{"formula": "MnO", "sg": "Cmc21", "case": "-3% biaxial strain in the (001) plane", "xc": "r2SCAN0", "volume per atom [Å³/atom]": 12.8, "measured": "unstrained MnO (Fm-3m): volume 10.96 Å³/atom (diffraction)"}
{"formula": "SiS2 (silicon disulfide)", "sg": "Pna2_1", "xc": "GGA-PBEsol", "volume per atom [Å³/atom]": 21.5, "measured": "SiS2 (I-42d): volume 21.34 Å³/atom (diffraction)"}
{"formula": "MgCd2WO6", "sg": "R3", "xc": "HSE06 hybrid DFT", "volume per atom [Å³/atom]": 11.6}
{"formula": "YMgTlCl6", "sg": "P312", "xc": "GGA-PBEsol", "volume per atom [Å³/atom]": 29.5}
{"formula": "ZnCuBa2", "sg": "R3m", "xc": "r2SCAN meta-GGA", "volume per atom [Å³/atom]": 37.9}
{"formula": "Ni3Sb", "sg": "I4/mmm", "xc": "r2SCAN meta-GGA", "volume per atom [Å³/atom]": 12.6, "measured": "Ni3Sb (Pmmn): volume 13.02 Å³/atom (diffraction)"}
{"formula": "ZrLa2MgO6", "sg": "R3", "xc": "optB86b-vdW", "remark": "doubtful", "volume per atom [Å³/atom]": 13.2}
{"formula": "MgSe (magnesium selenide)", "sg": "P2_1/m", "case": "under 1.5 GPa", "xc": "GGA-PBEsol", "volume per atom [Å³/atom]": 22.6}
{"formula": "Ag3Ge", "sg": "Pm-3m", "xc": "DFT-LDA", "volume per atom [Å³/atom]": 16.3}
{"formula": "AlB2N3", "sg": "P-4m2", "case": "+1.5% biaxial strain parallel to (001)", "xc": "OFR2", "volume per atom [Å³/atom]": 7.5}
{"formula": "α-tin", "xc": "GGA-PBEsol", "volume per atom [Å³/atom]": 34.9, "measured": "volume 34.19 Å³/atom (diffraction)"}
{"formula": "CuAgV2", "sg": "P4mm", "xc": "r2SCAN meta-GGA", "volume per atom [Å³/atom]": 13.9}